Simulation summary

| compound | symmetry | system | functional | remark | result | expt. |
|---|---|---|---|---|---|---|
| KMnF3 | - | (100) film, about 9 Å thick, with H for the outermost F | DFT (LDA) | - | ionization energy 3.78 eV | - |
| Sr3Pd2Al9 | Immm | - | DFT-r2SCAN | - | formation energy -0.44 eV per atom | - |
| Mg3Cd2BeS3Te3 | Cm, monoclinic | - | rSCAN | doubtful: it includes the strain energy of another functional's geometry | energy of mixing from Cd5BeS3Te3 and Mg5BeS3Te3 in the Cm structure 27.66 meV/atom | - |
| TiSiO4 | F-43m | neutral H interstitial, 24-atom cell, from the pure elements | BEEF-vdW | - | formation energy 2.32 eV | - |
| Rb3K2CuAsP | R3m | - | WC | - | volume 31.1 Å³ per atom | - |
| 1T-titanium(IV) sulfide | - | substitutional Sb on the Ti site (SbTi), 1 in every 9 substituted | optB88-vdW | doubtful: it includes the strain energy of another functional's geometry | substitution energy 4.59 eV | - |
| Ru3Pt | P63/mmc, hexagonal | substitutional Pd on the Ru site (PdRu), 1 in every 18 substituted | DFT-PBEsol | - | density of states within about 0.4 eV of the Fermi level 1.116 states/eV per atom | - |
| Hf2NiSi2(010) surface | C2/m, monoclinic | 3.8 Å thick | r2SCAN+rVV10 | - | surface energy 2.66 J/m² | - |
| Zr3PdAu2Zn3 | P-62m, hexagonal | neutral H at an interstitial site (H_i), 27-atom supercell | DFT (LDA) | - | density of states within about 0.4 eV of the Fermi level 0.637 states/eV per atom | - |
| K4NaAt5 | R-3m | - | DFT-r2SCAN | - | formation energy -1.68 eV per atom | - |
| RbIO2F2 (rubidium difluoroiodate) | Pca21, orthorhombic | - | r2SCAN+rVV10 | - | formation energy -1.67 eV per atom | formation enthalpy -875.3 kJ/mol (298 K, solution calorimetry) |
| Zr3S(100) surface | I-4, tetragonal | 10.7 Å thick | DFT-PBEsol | - | surface energy 1.84 J/m² | - |